First-principles data

- vysotskite (PdS) (P42/m): HSE06 lattice constant a 6.448 Å, lattice constant c 6.614 Å, density 6.690 g/cm³, mean distance to the nearest neighbour 2.326 Å, shortest distance from Pd to its first shell of neighbours 2.314 Å, longest distance from Pd to its first shell of neighbours 2.348 Å [experiment: a = 6.429, c = 6.611 Å (diffraction), density = 6.6 g/cm³ (B34)]
- tetragonal GeLaMn<sub>2</sub>Si (I4mm, no. 107), +0.5% (001) biaxial strain: GGA-PBEsol lattice constant a 4.002 Å, lattice constant c 10.63 Å, density 6.819 g/cm³, mean distance to the nearest neighbour 2.521 Å, shortest distance from Ge to its first shell of neighbours 2.419 Å, longest distance from Ge to its first shell of neighbours 2.419 Å
- CaRuC (P4/nmm), at 3 GPa: r²SCAN lattice constant a 3.719 Å, lattice constant c 7.837 Å, density 4.693 g/cm³, mean distance to the nearest neighbour 2.380 Å, shortest distance from Ca to its first shell of neighbours 3.015 Å, longest distance from Ca to its first shell of neighbours 3.267 Å
- trigonal Al<sub>3</sub>AsP<sub>2</sub> (P3m1, no. 156), P = 4 GPa: GGA-PBEsol lattice constant a 3.859 Å, lattice constant c 9.455 Å, density 2.966 g/cm³, mean distance to the nearest neighbour 2.348 Å, shortest distance from Al to its first shell of neighbours 2.335 Å, longest distance from Al to its first shell of neighbours 2.416 Å